Simulation summary

| Formula | Symmetry | Case | Theory | Result | observed |
|---|---|---|---|---|---|
| Sc4BN5 | Ama2 | - | DFT-r2SCAN | V/N 11 Å³/atom | - |
| BaGeO2(SO4) | P-1 | - | DFT-r2SCAN | enthalpy of formation -2.2 eV/atom | - |
| Mn2CuZn | P4mm | - | DFT-r2SCAN | maximum local magnetic moment 3.74 μ_B; volume magnetization μ_0M 0.00 T; magnitude of the spin polarisation P at the Fermi energy 0.00 %; energy of the lowest non-ferromagnetic order relative to the ferromagnetic state -129 meV per magnetic atom | - |
| Ti2Mn2FeAl | Cmcm | double counting: fixed, bands: pbesol, kelvin: 600 | PBEsol+DMFT at 600 K with a fixed double counting | smaller of the magnetic-ion shares of the valence and conduction band edge states in DMFT, taken as 0 when no gap exists or a wide band sets it 0.00 % | - |
| CuGaAs2Se2 | Cm | - | DFT-r2SCAN | V/N 24 Å³/atom | - |
| KAgF4 | I4/mcm | - | DFT-r2SCAN | V/N 16 Å³/atom | volume = 16.46 Å³/atom (diffraction) |
| LaPtSb | F-43m | type: ZrBeSi | the RPA on a second structure type (on r2SCAN's orbitals) | relative energy ΔE of the ZrBeSi structure type (RPA) -34 meV/atom | - |
| CaSn3Se4 | Pm-3m | - | r2SCAN+rVV10 | crystal density 5.55 g/cm^3; energy above the lowest-energy combination of other phases 34 meV/atom; cohesion energy 3.84 eV/atom; DOS at the Fermi level 0.01 per eV per atom | - |
| AlB | R-3m | - | DFT-r2SCAN | V/N 11 Å³/atom | - |
| ZnBe3WN4 | R3m | - | DFT-r2SCAN | V/N 8 Å³/atom | - |
| Mn3TiN3 | P4/mmm | - | DFT-r2SCAN | magnetic moment per atom 0.4 μB per atom | - |
| ScNi5(20-21) surface | P6/mmm | - | DFT-r2SCAN | E_surf 2.2 J m-2 | - |
| VRu2B | Cmce | - | PET-OMat, harmonic, on a structure that the potential relaxed and DFT didn't | MLIP-predicted lowest ω_opt(Γ) (< 0 if imaginary) 102 cm⁻¹; ω_max(Γ) (MLIP, no LO-TO splitting) 642 cm⁻¹; lowest cell-doubling zone-boundary phonon frequency (MLIP, imaginary modes shown as negative) 57 cm⁻¹; MLIP minimum phonon frequency ω_min (negative if imaginary, otherwise 0) 0 cm⁻¹; highest phonon frequency from a machine-learned interatomic potential 643 cm⁻¹; ⟨ω_ph⟩ (ML potential) 277 cm⁻¹ | - |
| Sr2YCoO5 | Pnma | - | r2SCAN+U | maximum local magnetic moment 2.73 μ_B; volume magnetization μ_0M 0.00 T; energy of the lowest non-ferromagnetic order relative to the ferromagnetic state -89 meV per magnetic atom | - |
| Y6CrGe | C2/m | - | DFT-r2SCAN | enthalpy of formation -0.2 eV/atom | - |
| GeV2S4(210) surface | Fd-3m | - | DFT-r2SCAN | E_surf 0.7 J m-2 | - |